## hafnium indium telluride Hf2InTe4 (P2/m, no. 10), under uniaxial strain of +2% in the [010] direction
DFT-HSE06 results
density of states within about 0.2 eV of the Fermi energy: 0.326 states/eV per atom
strain energy per atom: 2.439 meV/atom
σ_uniaxial (tensile > 0): 1.169 GPa

## IrB (Cmcm), -1.5% biaxial strain in the (010) plane
rev-vdW-DF2 results
density of states within about 0.2 eV of the Fermi energy: 0.138 states/eV per atom

## Ba4SnGe3O12 (P1, no. 1), biaxially strained by -2% in the (001) plane
DFT-HSE06 results
calculated band-gap energy: 4.70 eV

## MoCo3 (I4/mmm)
RPA@PBEsol results
remark: doubtful: it includes the strain energy of another functional's geometry
formation enthalpy: 0.11 eV/atom
measured: MoCo3 (P63/mmc): formation enthalpy = -21.2 kJ/mol (298 K, solid-electrolyte emf data)

## rubidium cesium yttrium fluoride Rb2CsYF6 (Fm-3m, no. 225)
BEEF-vdW results
calculated Eg (direct): 5.452 eV

## Ga5N2P2Sb (I-4m2, no. 119)
revTPSS results
remark: doubtful
density of states within about 0.2 eV of the Fermi energy: 0.117 states/eV per atom

## Fe3Ir2PdNi6 (Pmm2), on the lattice of Fe3Co2PdNi6
DFT-r2SCAN results
net magnetization: 1.21 Bohr magnetons per atom

## Pt-Ag compound Pt3Ag5 (Cmmm, no. 65)
r²SCAN+rVV10 results
remark: doubtful
density of states within about 0.2 eV of the Fermi energy: 0.366 states/eV per atom

## BiSbSeTe2 (R3m, no. 160)
r²SCAN+D3(BJ) results
electron band mass: 0.24 mₑ

## Zr-Pd-Cu-In compound ZrPdCuIn (F-43m, no. 216)
DFT-PBEsol results
density of states within about 0.2 eV of the Fermi energy: 0.392 states/eV per atom
mean carrier speed at the Fermi energy: 4.604 10⁵ m/s
VRH shear modulus G: 44.04 GPa
E_Hill: 120.0 GPa
single-crystal elastic constant C11: 171.3 GPa
single-crystal elastic constant C12: 132.4 GPa

## Hg2Sn2AsSb3 (Fmm2, no. 42)
DFT-r2SCAN results
V/N: 33.3 Å3/atom

## sodium gallium telluride NaGaTe2 (I4/mcm, no. 140)
DFT-PBEsol results
VRH shear modulus G: 10.39 GPa
E_Hill: 27.47 GPa
single-crystal elastic constant C11: 32.04 GPa
single-crystal elastic constant C12: 27.10 GPa
single-crystal elastic constant C13: 10.57 GPa
single-crystal elastic constant C33: 74.34 GPa

## yttrium sulfide YS2 (P42/mnm, no. 136)
BLYP results
formation enthalpy: -1.49 eV/atom

## potassium cadmium chloride K2CdCl4 (C2/m, no. 12)
DFT-PBEsol results
formation enthalpy: -1.62 eV/atom

## Ta3Cd2 (I4/mmm)
TM results
V/N: 18.8 Å3/atom

## zirconium nickel copper silicide ZrNiCuSi2 (I-4m2, no. 119)
DFT-r2SCAN results
K0: 171 GPa